Pt2RhCu3 (P4/mmm) | HSE06 | computed band gap 0.0 eV
Cd$_{2}$MgS$_{6}$Zn$_{3}$ (#1) | HSE06 | computed band gap 3.0 eV
ordered Hf$_{0.5}$Zr$_{0.5}$O$_{2}$ (#65), +1.5% biaxial strain in the (100) plane | HSE06 | computed band gap 5.1 eV
CdN$_{2}$Si (#122), -1.2% biaxial strain in the (001) plane | DD-RSH-CAM | computed band gap 3.5 eV
AsNbP$_{3}$Ta$_{3}$ (#8) | HSE06 | computed band gap 0.0 eV
MgBi2S6 (C2/m) | r2SCAN | computed band gap 0.9 eV
BGa$_{3}$P$_{4}$ (#115), +1.5% biaxial strain in the (001) plane | HSE06 | computed band gap 1.4 eV
RhW (#51), -1.2% biaxial strain in the (010) plane | optB88-vdW | computed band gap 0.0 eV [expt.: unstrained RhW (phase not stated): band gap = 0 eV (a metal, no gap)]
O$_{9}$Si$_{4}$Sn (#5) | mTASK | computed band gap 5.0 eV
palmierite-type strontium orthovanadate, +1.5% biaxial strain in the (10-10) plane | HSE06 | computed band gap 5.2 eV [expt.: unstrained Sr3V2O8 (R-3m): optical gap = 3.75 eV (powder, diffuse reflectance edge)]
GaB2P3 (P3m1), +1.6% biaxial strain in the (0001) plane | SCAN | computed band gap 0.5 eV
GeSi7 (P3m1), -1.5% biaxial strain in the (10-10) plane | HSE06 | computed band gap 0.7 eV
AgAl$_{2}$Au$_{2}$La (#164) | HISS | computed band gap 0.0 eV
CaH$_{6}$Mg$_{2}$ (#123), +0.8% biaxial strain in the (110) plane | r2SCAN+D3(BJ)-ATM | computed band gap 2.9 eV
Cs$_{2}$MgSTe$_{2}$Zn (#8) | HSE06 | computed band gap 3.0 eV
CdInPt$_{2}$ (#25) | SCAN | computed band gap 0.0 eV
Cd2SeS (P-4m2), 3 + 3 superlattice | PBE0 | computed band gap 2.3 eV
BaO (P63/mmc), started as wurtzite | HSE06 | computed band gap 3.4 eV [expt.: BaO (phase not stated): band gap = 3.8 eV (123 to 303 K)]
BaZn2SiSn (I4mm) | HSE06 | computed band gap 0.0 eV
tin monophosphide (#160) | HSE06+D3(BJ) (remark: doubtful) | computed band gap 0.2 eV
HfN$_{3}$NbRu (#149) | LDA | computed band gap 0.0 eV
Al$_{3}$As$_{2}$P (#119), +1.6% biaxial strain in the (110) plane | HSE06 | computed band gap 2.0 eV
CdMg$_{3}$S$_{2}$Te$_{2}$ (#6), +1.5% biaxial strain in the (001) plane | HSE06 | computed band gap 1.9 eV
F$_{3}$IMn$_{2}$ (#8) | rVV10 (remark: not the ground state) | computed band gap 1.7 eV
ClScSe (#216) | DD-r2SCANH | computed band gap 2.5 eV
HgNa$_{2}$S$_{2}$Se$_{2}$Si (#42) | PBEsol | computed band gap 0.7 eV
CdGeIn$_{2}$O$_{6}$ (#148), on the lattice of CdIn2SiO6 | r2SCAN | computed band gap 1.8 eV
CuInSe2 (I-42m) | HSE12s | computed band gap 2.2 eV [expt.: CuInSe2 (chalcopyrite, I-42d): band gap = 1.0 eV (298 K)]
Al$_{3}$AsNP (#156), +2% uniaxial strain along [1-100], other dimensions held | CAM-B3LYP | computed band gap 2.9 eV
1T-SnSe2 (P-3m1), +3% shear strain between [11-20] and [1-100] | HSE06+D3 | computed band gap 1.3 eV [expt.: unstrained SnSe2 (P-3m1): band gap = 1.0 eV]
HfMo$_{3}$SSe$_{5}$Te$_{2}$ (#6) | r2SCAN+rVV10 | computed band gap 0.0 eV
ordered Ge$_{0.875}$Si$_{0.125}$ (#160) | HSE06 | computed band gap 0.9 eV